Computed values

crystal, symmetry, case, method, remark, volume [Å³/atom], measured
TaSi4C3Ge2, Cm, -, HSE06, -, 14.1, -
Be2Zn3CdSeS3Te2, P1, -, HSE06, -, 21.9, -
Zr8Co3Ni, P422, -, EAM (force field), -, 18.1, -
Hf3Bi2, R-3m, -, LDA, -, 23.7, -
CuAgIn2S4, I-4, -, HSE06, -, 23.1, -
Bi4Se3O4, Amm2, (010) in-plane biaxial strain of -1.2%, HSE06, -, 19.4, -
MoAl4, I4/m, -, SevenNet-0 (machine-learned potential), doubtful: it relaxed to a cell whose proportions differ from the given one's by over 8%, 15.3, -
CaPdGa6, P4/mmm, -, r²SCAN+rVV10+SOC, -, 18.5, -
TiSnSeTe3, P3m1, -, r²SCAN+rVV10, -, 28.1, -
Ca2Ag, I4/mcm, -, r²SCAN, -, 31.0, -
InTe, C2/m, -, PET-OMAD-S+D3(BJ) (machine-learned potential), -, 32.9, InTe (Fm-3m): volume = 29.22 Å³/atom (diffraction)
BaCaTe2, R-3m, -, PBEsol+D3, -, 35.6, -
KNa2TlBrCl3, Pm, (001) in-plane biaxial strain of +3%, PBEsol, -, 28.2, -
PtGe, P213, -, SevenNet-0 (machine-learned potential), -, 16.7, PtGe (Pnma): volume = 16.14 Å³/atom (diffraction)
Sc2InGaN4, Amm2, -, r²SCAN, -, 14.0, -
CdTiSO6, P312, -, PBEsol, -, 10.7, -